DFT results

Crystal	Space group	System	Theory	Remark	Result	observed
Ga₅B₃P₈	#160	-	PBEsol	-	transverse acoustic velocity vT in polycrystalline form 4.187 km s⁻¹; Debye temperature ΘD from the average sound velocity 539.3 K	-
CaWO₄	#88	-1% uniaxial strain parallel to [001]	optB88-vdW	-	atomic volume 13.2 Å³ per atom	unstrained CaWO4 (I41/a): volume 13.04 Å³/atom (298 K, diffraction)
TaPt₂	#71	at 12 GPa	HSE06	-	DOS near EF (about ±0.2 eV) 0.391 states/eV per atom; average band velocity magnitude at EF 7.914 10⁵ m/s	-
Cd₂Si₂P₃Sb	#5	-	GW (G₀W₀@HSE06)	-	calculated VBM–CBM gap 1.55 eV	-
In₄NSb₃	#8	-	r²SCAN	-	DOS near EF (about ±0.2 eV) 0.155 states/eV per atom	-
RbCeS₂	#166	under uniaxial strain of +2.4% in the [11̄00] direction, other dimensions fixed	r²SCAN	-	lowest zone-centre optic mode frequency (negative when imaginary) 64.96 cm-1	-
SnPbGe₂	#156	-	rev-vdW-DF2	-	DOS near EF (about ±0.4 eV) 0.151 states/eV per atom; G_Hill 21.33 GPa; E_Hill 53.92 GPa; C11 70.21 GPa; C12 24.53 GPa; C13 19.48 GPa	-
Ti₃AlN	#127	-	r²SCAN	-	DOS near EF (about ±0.4 eV) 0.790 states/eV per atom	-
Sr₂Pd₃In	#166	-	PBEsol	-	DOS near EF (about ±0.2 eV) 0.421 states/eV per atom; G_Hill 31.48 GPa; E_Hill 83.51 GPa; C11 128.4 GPa; C12 43.62 GPa; C13 57.38 GPa	-
Sc₂O₂S	#15	-	PBEsol	-	bulk modulus B 142 GPa	-
Ag₂HgPbS₂TeSe	#1	-	LAK	doubtful: it includes the strain energy of another functional's geometry	formation enthalpy -0.17 eV atom⁻¹	-
Rb₂YScSe₄	#10	-1.2% uniaxial strain parallel to [001]	GW (G₀W₀@PBEsol)	-	calculated smallest direct gap 3.065 eV	-
MgCdZnO₃	#164	-	PBEsol	-	formation enthalpy -1.70 eV atom⁻¹	-
ZrAuZn₄	#191	-	PET-OMAD-S (machine-learned potential)	-	lowest zone-centre optic mode frequency (negative when imaginary) 68.50 cm-1	-
SrMgTiPt₂	#119	-	HSE12s	-	lowest zone-centre optic mode frequency (negative when imaginary) 98.42 cm-1	-
MgYIr2Ga2	P-3m1	-	r²SCAN+D3(BJ)-ATM+SOC	-	DOS near EF (about ±0.2 eV) 0.233 states/eV per atom	-